Computed values

Compound	Space group	Case	expt.	Functional	Remark	Result
Ca2PdH4	I4/mmm, no. 139	-	-	vdW-DF-cx	without LO-TO splitting	highest zone-center phonon frequency 1781 cm-1
Mg6Se4TeS	Cm	-	-	r2SCAN	-	formation energy -1.4 eV/atom
MgHgSn2P4	I-4	-1.6% uniaxial strain along [001]	-	r2SCAN	-	lowest optical phonon at the zone centre (negative if imaginary) 52.48 cm⁻¹
Ag2In	Cmcm, no. 63	-	-	PBEsol	-	volume 18 Å³/atom
L12 Cu3Al	Pm-3m, no. 221	-	-	r2SCAN	-	lattice constant a 3.644 Å; density 7.467 g/cm³; mean distance to the nearest neighbour 2.577 Å
Pd5AuAg2	P2/m, no. 10	-	-	PET-OMat-S (machine-learned potential)	-	lowest optical phonon at the zone centre (negative if imaginary) 56.88 cm⁻¹
Sc2OS2	Cmc2_1, no. 36	-	-	HSE06+D3(BJ)	-	elastic Debye temperature 521.9 K
In3B2P3As2	Imm2, no. 44	-	-	r²SCAN+rVV10	-	volume 20 Å³/atom
PbZn3Se2STe	Cm, no. 8	-	-	PET-MAD-S 1.6 (machine-learned potential)	-	bulk modulus 45 GPa
Lu3GeSe2	Immm, no. 71	on the lattice of Sc3GeSe2	-	r²SCAN-L	-	density of states within about 0.2 eV of the Fermi level 0.236 states/eV per atom
In5GaAs2Sb4	Cm, no. 8	-	-	HISS+SOC	doubtful: the gap is so narrow that the bands may be inverted	hole mass (harmonic mean over directions) 0.049 m_e
LiCa4Al3N6	Im-3m, no. 229	-	-	r2SCAN	-	lowest optical phonon at the zone centre (negative if imaginary) -134.2 cm⁻¹
CaAlGaTe4	Ama2	-	-	TASK	-	mean electron effective mass 0.31 m_e
LiNbO3-type MgTiO3	R3c	-1% uniaxial strain along [0001]	-	rigid-ion Morse (force field)	-	energy relative to the unstrained cell 0.858 meV/atom; uniaxial stress, positive in tension -2.718 GPa
Li2CdSnSe2Te2	C2, no. 5	-	-	SevenNet-0 (machine-learned potential)	-	shear modulus (Hill average) 8.85 GPa; Young's modulus (Hill average) 23.69 GPa; Poisson's ratio (Hill average) 0.338; longitudinal speed of sound in a polycrystal 2.814 km/s; transverse speed of sound in a polycrystal 1.392 km/s; elastic Debye temperature 149.9 K
MoSiGe	P3_212, no. 153	-	-	HSE06	-	elastic constant C13 129.1 GPa; elastic constant C33 429.9 GPa; elastic constant C44 143.8 GPa; Poisson's ratio (Hill average) 0.213; longitudinal speed of sound in a polycrystal 7.241 km/s; transverse speed of sound in a polycrystal 4.372 km/s
YHfZr2	P4/mmm, no. 123	-	-	LDA	-	density of states within about 0.2 eV of the Fermi level 1.521 states/eV per atom; mean Fermi velocity 3.644 10⁵ m/s
K2NaSb	F-43m	-	-	PBEsol	-	formation energy -0.4 eV/atom
WMnNiAl	F-43m	+3% shear strain between [001] and [110]	-	HSE06	without LO-TO splitting	highest zone-center phonon frequency 352 cm-1
Mo2Ru2CN	Pm	-	-	r2SCAN	-	lattice constant a 4.919 Å; lattice constant b 2.905 Å; lattice constant c 5.120 Å; density 10.11 g/cm³; mean distance to the nearest neighbour 2.092 Å; β of the conventional cell 109.4 °
La3AuN3	P4/mmm	-	-	PBEsol	-	calculated band gap 0.0 eV
Na3Ba3P2Sb	P-62m	-	-	PET-OMat-S (machine-learned potential)	without LO-TO splitting	highest zone-center phonon frequency 190 cm-1
9R-BaRuO3	R-3m	-	volume 13.78 Å³/atom (diffraction)	vdW-DF3-opt1	-	volume 13 Å³/atom
LiLuC	F-43m	-	-	r2SCAN	-	mean electron effective mass 0.86 m_e